Simulation summary

Formula  Space group  Case  Functional  Remark  V/N [Å³/atom]  expt.
MgSbF5  Immm  -  PET-MAD-S 1.6 (machine-learned potential)  -  14  -
orthorhombic Mg2In4AlZnSn4  I222  -  HSE06  -  25  -
rhombohedral KB2BiO6  R-3  -  PBEsol  -  14  -
tetragonal Pt5AgSi  P4/mmm  -  LDA+SOC  -  15  -
triclinic C18H10Te4  P-1  at 1.5 GPa  vdW-DF3-opt2  -  12  -
1T-TiTe2  P-3m1  -1% uniaxial strain along [11-20]  HSE06+D3(BJ)  -  24  unstrained TiTe2 (P-3m1): volume = 26.76 Å³/atom (diffraction)
orthorhombic TaNbNi2Si2  Pmn2_1  -  PBEsol  -  13  -
Cu6InSn  P-6m2  -0.75% biaxial strain in the (0001) plane  r2SCAN  -  14  -
YAuOS  Cmme  -  PET-OMat-S+D3(BJ) (machine-learned potential)  -  17  -
TiCo7  Fm-3m  -  r2SCAN  doubtful  11  -
cubic Li3AsO4  P-43n  +3% biaxial strain in the (001) plane  LDA  -  10  -
tetragonal Ti4Ru2NiAl9  P4mm  -  PBEsol  -  15  -
ZrNi2Si2  I4/mmm  -  MACE-MPA-0 (machine-learned potential)  -  14  volume = 13.61 Å³/atom (diffraction)
tetragonal LaAu6Si2  P4/mmm  -1.6% biaxial strain in the (001) plane  r2SCAN+rVV10  -  18  -
rhombohedral La4Zn3  R-3  -  r2SCAN+SOC  -  27  -
orthorhombic Ba3Sn5  Cmcm  -  SG4  -  33  volume = 34.51 Å³/atom (diffraction)
monoclinic VMo2NbO8  P2/m  -  r2SCAN  -  11  -
trigonal Cs2La2TeSe3  P3m1  -  HSE06  -  38  -
orthorhombic CaMn2O5  Pmmn  -  PBEsol  not the ground state  11  -
PbF2  P4/nmm  -  HSE06  -  16  PbF2 (Fm-3m): volume = 17.38 Å³/atom (diffraction)
Sc2OS2  P4/nmm  +3.6% biaxial strain in the (001) plane  SevenNet-0 (machine-learned potential)  -  18  -
cubic Pb6SiO8  F-43m  -  PBEsol  -  20  -
monoclinic TiFeB2  P2_1/c  -  PET-OMat-S (machine-learned potential)  -  9  -
trigonal Cd3ZnSSe3  P3m1  -0.75% uniaxial strain along [1-100]  PBEsol  -  26  -